DFT (PBEsol) gives a sheet of NiO8Cl2 a computed VBM–CBM gap of 1.42 eV.
rev-vdW-DF2 predicts that Mo3ReS5Se3 [No. 156] (+2.4% uniaxial strain along [11-20], other dimensions held) has a density of states N(E) averaged over approximately EF ± 0.4 eV of 0.305 states/eV per atom, a total energy per atom referenced to zero strain of 5.180 meV/atom and a uniaxial stress (+ tensile, − compressive) of 3.556 GPa.
MACE-MPA-0+D3(BJ) (machine-learned potential) gives LaScTa2O8 [No. 8] (+1.5% biaxial strain in the (001) plane) a mean atomic volume of 13.8 Å³/atom.
revTPSS gives TiWN [No. 156] (+1.5% uniaxial strain along [0001]) a computed VBM–CBM gap of 0.00 eV.
DFT (PBE) predicts that BeAu2 [No. 139] (remark: without LO-TO splitting) has a top zone-centre optical mode of 346 1/cm.
When unstrained TiSe2 (P-3m1) is measured, the volume is 21.80 Å³/atom (diffraction). PBE+D3(BJ) gives 1T-TiSe2 [P-3m1] (-1.5% biaxial strain in the (0001) plane) a mean atomic volume of 20.1 Å³/atom.
DFT (r2SCAN) predicts that AgAlTe2 [I-42d] (-0.8% biaxial strain in the (001) plane) has an average electron effective mass of 0.13 m₀.
revPBE gives ZnWO4 [F-43m] (on the lattice of ZnTeO4) a computed smallest direct gap of 5.101 eV.